Crystal, Space group, Case, measured, Functional, Remark, Result
tetragonal Rh10NiPt, "I4/mmm, No. 139", -, -, vdW-DF2, -, density of states within about 0.4 eV of the Fermi level 1.766 states/eV per atom; spin polarisation near the Fermi level -2.53 %; largest spin moment on one atom 0.592 μB; energy of mixing from Rh5Pt and Rh5Ni in the P4/mmm structure -4.321 meV/atom
FeIr3, P4/mmm, +2.25% biaxial strain in the (001) plane, -, HSE06, -, volume 14.1 Å³/atom
monoclinic Ca2ZrGeN4, "P2/m, No. 10", under 4 GPa, -, MACE-MPA-0 (machine-learned potential), -, volume 12.3 Å³/atom
tetragonal CuIn2SbSe2, "I-4m2, No. 119", -, -, r2SCAN, without LO-TO splitting, highest zone-center phonon frequency 202 cm-1
monoclinic PbSi4O9, "C2, No. 5", -, -, PBEsol, -, lowest optical phonon at the zone centre (negative if imaginary) 56.26 cm⁻¹; mean electronic relative permittivity 3.545; long-wavelength refractive index (mean over directions) 1.883
Hf3TiSe8, P1, -, -, r2SCAN, -, formation energy -1.31 eV/atom
trigonal NbSnS2Se2, "P-3m1, No. 164", ε_biax = -2.4% in the (0001) plane, -, PBEsol+DMFT, -, calculated band gap 0.00 eV
tetragonal Fr5CuO2Te, "P4/mmm, No. 123", ε_biax = -2% in the (110) plane, -, HISS, -, lowest optical phonon at the zone centre (negative if imaginary) 26.23 cm⁻¹
trigonal LaZn2Ge2, "P-3m1, No. 164", -, -, MACE-MPA-0 (machine-learned potential), without LO-TO splitting, highest zone-center phonon frequency 155 cm-1
tetragonal K2TeCl4, "I4/mmm, No. 139", -, -, PET-MAD-S 1.6 (machine-learned potential), -, shear modulus (Hill average) 6.80 GPa; Young's modulus (Hill average) 17.51 GPa; elastic constant C11 31.05 GPa; elastic constant C12 9.52 GPa; elastic constant C13 5.79 GPa; elastic constant C33 22.34 GPa
tetragonal Fe2Ga, "I4/mcm, No. 140", -, -, r²SCAN+rVV10, -, volume 12.9 Å³/atom
AgZnHgI5, P1, -, -, MACE-MPA-0+D3(BJ) (machine-learned potential), -, formation energy -0.62 eV/atom
triclinic MgGaAlSe3Te, "P1, No. 1", -, -, PBEsol+D3, -, mean electron effective mass 0.20 m_e
rhombohedral Be2Mg2Se3Te, "R3m, No. 160", "+2% [1-100] uniaxial strain, lateral dimensions fixed", -, DD-RSH-CAM, -, calculated band gap 2.59 eV
TiAs, P-6m2, -, "TiAs (P63/mmc): band gap 0 eV (metallic, no gap)", TPSS, -, calculated band gap 0.00 eV
Rb2LiIrI6, P-3m1, at 4 GPa, -, LDA, without LO-TO splitting, highest zone-center phonon frequency 318 cm-1